DFT results

Pb2SeS (R-3m) by r2SCANh → theoretical minimum direct energy gap 1.01 eV, volumetric mass density 7.79 g/cm^3, decomposition energy ΔE$_d$ (compound minus competing phases) 4 meV atom⁻¹ [lab value: PbS0.5Se0.5 (alloy, Fm-3m): band gap = 0.33 eV (300 K)]
Li2SiSe3 (Cmc21) by HSE06 → theoretical minimum direct energy gap 3.46 eV
PdSeS (P212121) by r2SCAN+rVV10 → theoretical minimum direct energy gap 0.88 eV [lab value: PdSeS (alloy, Pbca): band gap = 0.65 eV]
tetragonal lanthanum orthovanadate (I4$_1$/amd) by HSE06 → theoretical minimum direct energy gap 4.60 eV
orthorhombic aluminum fluoride oxide (AlOF) (Pnma) by HSE06 → theoretical minimum direct energy gap 7.83 eV
AgZn3GaS5 (P1) by HSE06 → theoretical minimum direct energy gap 2.86 eV, theoretical E$_g$ (with SOC) 2.85 eV
cubic strontium pyrotantalate (Sr$_2$Ta$_2$O$_7$) (Fd-3m) by HSE06 → theoretical minimum direct energy gap 3.08 eV [lab value: Sr2Ta2O7 (Cmcm): band gap = 4.5 eV]
Ga2Te3 (Cc) by PBEsol → theoretical minimum direct energy gap 0.66 eV
orthorhombic monocalcium silicate (CaSiO$_3$) (Imma) by HSE06 → theoretical minimum direct energy gap 5.99 eV
orthorhombic Cu3 Nb1 Se2 Te2 (Cmm2) by HSE06 → theoretical minimum direct energy gap 2.19 eV
cubic antimony sesquioxide by r2SCANh → theoretical minimum direct energy gap 4.52 eV, theoretical E$_g$ (with SOC) 4.25 eV, volumetric mass density 5.36 g/cm^3, decomposition energy ΔE$_d$ (compound minus competing phases) -56 meV atom⁻¹ [lab value: band gap = 4.2 eV (senarmontite), density = 5.58 g/cm³ (senarmontite); Sb2O3 (Pccn): optical gap = 3.32 eV (taking the transition as direct, at an unstated temperature, by diffuse reflectance, on a powder)]
monoclinic Cu2 Ge1 S3 Te1 Zn1 (Cm) by HSE06 → theoretical minimum direct energy gap 1.22 eV, theoretical E$_g$ (with SOC) 1.19 eV, volumetric mass density 4.87 g/cm^3, decomposition energy ΔE$_d$ (compound minus competing phases) 45 meV atom⁻¹